Simulation summary

[HSE] monoclinic In2Al3As4Sb in No. 8, on the lattice of In2Al3P4Sb: calculated band gap = 1.72 eV
[HSE] cubic ScHfRuCu in No. 216: calculated band gap = 0.00 eV
[HSE] monoclinic Mg2Si2GeO8 in No. 5: calculated band gap = 6.27 eV
[r²SCAN] tetragonal Ti3Cu2 in No. 139, at 2 GPa: calculated band gap = 0.00 eV
[LDA] cubic BaSi2, +1% biaxial strain in the (111) plane: calculated band gap = 0.00 eV [experiment: unstrained BaSi2 (phase not stated): band gap = 1.3 eV (indirect, approximate)]
[HSE06+D3] rhombohedral PbBrI in No. 166, -2% biaxial strain in the (0001) plane: calculated band gap = 2.77 eV
[evGW0@PBEsol] trigonal Sc2InN3 in No. 164, at 4 GPa: calculated band gap = 2.27 eV
[optB86b-vdW+SOC] tetragonal Ti2AlAg in No. 123: calculated band gap = 0.00 eV
[LDA] tetragonal V8MoWAl2 in No. 139: calculated band gap = 0.00 eV
[WC] half-Heusler TiCoSb in No. 216: calculated band gap = 1.10 eV
[HSE] CuInPbTe3Se in P1 (remark: doubtful): calculated band gap = 0.37 eV
[HSE12s] trigonal La3O2S in No. 164: calculated band gap = 0.00 eV
[B1WC] tetragonal Mg2PbZnSe4 in No. 121: calculated band gap = 2.10 eV
[r²SCAN] rhombohedral Li2AuInCl6 in No. 146: calculated band gap = 2.46 eV
[HSEsol] chalcopyrite AgAlTe2: calculated band gap = 1.95 eV [experiment: band gap = 2.35 eV (chalcopyrite)]
[GGA-PBEsol] CaCu2Ag2 in I4/mmm: calculated band gap = 0.00 eV
[rVV10] orthorhombic TeSe3O8 in No. 40: calculated band gap = 2.77 eV
[DD-RSH-CAM] monoclinic SrAl4S7 in No. 15, +1% uniaxial strain along [010]: calculated band gap = 4.74 eV
[r²SCAN] orthorhombic Ba4Pd4Te3Se in No. 44: calculated band gap = 0.17 eV
[SCAN0] CuAlBr4 in I-4: calculated band gap = 5.15 eV [experiment: CuAlBr4 (P-42c): optical gap = 4.39 eV (powder, diffuse reflectance onset)]
[MN12-SX] rhombohedral KBe2BO3F2 in No. 155, -1.5% biaxial strain in the (10-10) plane: calculated band gap = 7.79 eV [experiment: unstrained KBe2BO3F2 (R32): optical gap = 8.45 eV (UV absorption edge)]
[HSE] V3Sn in P4/mmm: calculated band gap = 0.00 eV [experiment: V3Sn (A15, Pm-3n): band gap = 0 eV (a metal, no gap)]
[DD-PBE0] tetragonal Mg2SSe in No. 115, -2.4% uniaxial strain along [001]: calculated band gap = 4.40 eV
[DSH] trigonal Mg2SiO4 in No. 164, +1.5% biaxial strain in the (0001) plane, other dimensions held: calculated band gap = 8.60 eV [experiment: unstrained Mg2SiO4 (forsterite, olivine, Pnma): band gap = 8.8 eV (approximate)]